{"compound": "tetragonal Hg5S2Se2Te", "space_group": "I-4m2", "method": "PBE+D3(BJ)", "ΔHf [eV per atom]": -0.19}
{"compound": "orthorhombic antimony selenoiodide", "space_group": "Pnma", "method": "PBE+D3(BJ)", "V/N [Å³/atom]": 30.7, "experiment": "volume 31.15 Å³/atom (diffraction)"}
{"compound": "tetragonal dimolybdenum boride", "space_group": "I4/mcm", "method": "SCAN", "near-Fermi-level density of states (DOS, window half-width ≈ 0.2 eV) [states/eV per atom]": 0.635}
{"compound": "aluminum chloride", "system": "2D sheet", "method": "GGA-PBE", "calculated Eg [eV]": 5.49}
{"compound": "rhombohedral Li2FeNi3O8", "space_group": "R-3m", "system": "[0001] axis strained uniaxially by +1.5%", "method": "GGA-PBEsol", "remark": "doubtful", "V/N [Å³/atom]": 9.2}
{"compound": "sodium tetrachlorobismuthate", "system": "2D sheet, isotropic in-plane strain of +4%", "method": "LAK", "electron affinity χ [eV]": 4.65}
{"compound": "indium monosulfide", "system": "2D sheet", "method": "HSE06", "calculated min. direct gap [eV]": 3.232}
{"compound": "cubic perovskite strontium hafnate", "method": "GGA-PBE", "remark": "doubtful", "hole effective mass (harmonic mean over directions) [m₀]": 1.298}
{"compound": "orthorhombic Ru5Pt3Ag2", "space_group": "Cmmm", "method": "PET-OMat-S (machine-learned potential)", "ΔHf [eV per atom]": 0.36}
{"compound": "rhombohedral AlInGa2O6", "space_group": "R3", "system": "same cell size and shape as ScInGa2O6", "method": "GGA-PBE", "calculated Eg [eV]": 2.10}
{"compound": "monoclinic GeSiN2O", "space_group": "P21", "system": "+0.75% biaxial strain parallel to (100)", "method": "GGA-PBE", "E(ε) − E(0) [meV/atom]": 1.037, "mean in-plane normal stress in the tension-positive convention [GPa]": 1.683}
{"compound": "monoclinic Pb2Zn2STe3", "space_group": "Pm", "method": "r2SCAN+rVV10", "calculated Eg [eV]": 0.70}
{"compound": "tetragonal GeSiO4", "space_group": "I-4m2", "method": "HSE06@PBE", "calculated min. direct gap [eV]": 6.065}
{"compound": "tetragonal iridium oxide", "space_group": "P42/mnm", "system": "+1.5% biaxial strain parallel to (001)", "method": "GGA-PBEsol", "lowest optical phonon frequency at Γ (imaginary shown as negative) [cm-1]": 179.2}
{"compound": "tetragonal Ga2S2Te", "space_group": "I41md", "system": "-3.6% biaxial strain parallel to (001)", "method": "PBE0@PBE", "calculated min. direct gap [eV]": 3.412}
{"compound": "hexagonal SnZrS2Te2", "space_group": "P-6m2", "method": "r2SCAN+rVV10", "near-Fermi-level density of states (DOS, window half-width ≈ 0.2 eV) [states/eV per atom]": 0.223}
{"compound": "Ta4RuS8", "space_group": "P-3m1", "system": "+3% biaxial strain in the (0001) plane", "method": "r²SCAN", "near-Fermi-level density of states (DOS, window half-width ≈ 0.4 eV) [states/eV per atom]": 0.439}
{"compound": "rhombohedral V2RuCoSi2", "space_group": "R-3m", "method": "LDA", "near-Fermi-level density of states (DOS, window half-width ≈ 0.2 eV) [states/eV per atom]": 0.979}
{"compound": "α-sodium hydroxide", "space_group": "Cmcm", "method": "GGA-PBEsol", "V/N [Å³/atom]": 10.5, "experiment": "NaOH (P21/m): volume 10.98 Å³/atom (diffraction)"}
{"compound": "tetragonal MgZn2O3", "space_group": "I-4m2", "system": "+2.4% biaxial (001) strain at constant perpendicular cell length", "method": "rigid-ion Morse (force field)", "remark": "without LO-TO splitting", "highest optical phonon frequency at Γ [cm-1]": 606}
{"compound": "tetragonal Ag2TlCrF6", "space_group": "P4/mnc", "method": "PBE+U", "net magnetic moment μ [μB/atom]": 0.30}
{"compound": "α-tin selenide", "space_group": "Pnma", "system": "[100] axis strained uniaxially by +1%", "method": "optB88-vdW", "remark": "doubtful: the k-points may have missed a band edge, or a crossing of bands", "CBM effective mass [m₀]": 0.22}
{"compound": "hexagonal Sr3Cr2MnO9", "space_group": "P63/mmc", "method": "PBE+U", "calculated band gap on the k-point mesh, which may exceed the true gap (0 if below 0.1 eV) [eV]": 0.43}
{"compound": "monoclinic YScTa2O8", "space_group": "C2", "system": "shear strain of +6.75% between the [100] and [010] directions", "method": "GGA-PBE", "remark": "doubtful", "CBM effective mass [m₀]": 1.55}